First-principles data

1. VFe4Co in P4/mmm, (110) surface: r2SCAN meta-GGA surface energy γ 2.57 J/m^2
2. orthorhombic scandium sulfide Sc3S in Cmcm: r2SCAN meta-GGA formation energy per atom -0.99 eV per atom
3. spinel Y2ZnS4, (210) surface plane: r2SCAN meta-GGA surface energy γ 0.70 J/m^2
4. triclinic KAsS2 in P1, no spin: r2SCAN meta-GGA atomic volume 28.9 Å³/atom
5. cubic magnesium zinc nitride Mg3ZnN in Pm-3m, (100) surface plane: r2SCAN meta-GGA adsorption energy of the undissociated CH4 molecule with the r²SCAN meta-GGA -0.06 eV
6. tetragonal intermetallic Ni2PtCu in P4/mmm, (111) surface plane: RPA, on RPBE's structures ΔE_H* (RPA) -0.54 eV
7. KBi(CO3)2 in C2/c, (110) surface: r2SCAN meta-GGA surface energy γ 0.31 J/m^2
8. Li2SnSeS2 in Cmc21, (100) surface: r2SCAN meta-GGA ionisation energy 6.19 eV
9. triclinic Ba8Sr7Rh(O2)16 in P1: r2SCAN meta-GGA (remark: the magnetic order is undecided) magnetization M 0.02 Bohr magnetons per atom
10. tetragonal bismuth fluoride BiF4 in I41/amd: r2SCAN meta-GGA shear modulus 22 GPa, E 59 GPa
11. tetragonal intermetallic Hf2Ni2Pd in P4/mbm, (210) surface plane, no spin: r2SCAN meta-GGA work function 4.32 eV
12. hexagonal intermetallic LaZn5 in P6/mmm: r2SCAN meta-GGA average energy of a set of vacancies 0.64 eV
13. monoclinic strontium nickel uranium oxide Sr2NiUO6 in P21/c: r2SCAN+U+rVV10 computed band gap 1.66 eV
14. orthorhombic intermetallic CeRuGa2 in Cmcm: r2SCAN meta-GGA mass per unit volume 8.54 g/cm^3, decomposition energy ΔE_d (compound minus competing phases) 5 meV per atom, atomization energy per atom 4.65 eV per atom, density of states at the Fermi energy 0.51 per eV per atom
15. cation-ordered wurtzite Zn3WN4: r2SCAN meta-GGA electronic part of the relative permittivity at the r²SCAN level 6.34
16. V2GaN in P63/mmc, (10-10) surface: PET-MAD machine learning force field (MLFF) energy of nondissociative H2 adsorption at MLFF-relaxed geometries -0.19 eV
17. orthorhombic calcium platinum silicide Ca2Pt8Si in Amm2, (151) surface plane: the study of adsorption in HSE06 (starting from r2SCAN's structures) E_ads(H) from HSE06 -0.916 eV, E_ads of CO (HSE06) -2.45 eV, HSE06 adsorption energy difference E_ads(H) − E_ads(CO) 1.53 eV
18. tetragonal Ge2BSb in I-42d: HSE06 hybrid DFT computed E_g^dir 0.38 eV, bandgap calculated with spin–orbit coupling (SOC) 0.12 eV
19. monoclinic yttrium scandium ruthenium oxide Y8Sc23RuO48 in P2: r2SCAN meta-GGA B_0 176 GPa
20. orthorhombic zirconium ruthenium phosphide, H in an interstitial position: r2SCAN meta-GGA (remark: in a cell of 24 atoms) binding energy of a single interstitial H atom -0.27 eV, volume change on inserting one H atom 2.1 Å³
21. WC-type zirconium monotelluride: DFT (PBEsol) atomic volume 23.3 Å³/atom; vs measured: volume = 23.68 Å³/atom (diffraction)
22. monoclinic intermetallic BaPt2Pb2 in P21/m: r2SCAN meta-GGA formation energy per atom -0.66 eV per atom
23. triclinic barium strontium aluminum oxide Ba7SrAl16O32 in P1: r2SCAN meta-GGA formation energy per atom -3.32 eV per atom
24. monoclinic intermetallic Mn13Fe2 in C2/m: r2SCAN meta-GGA B_0 88 GPa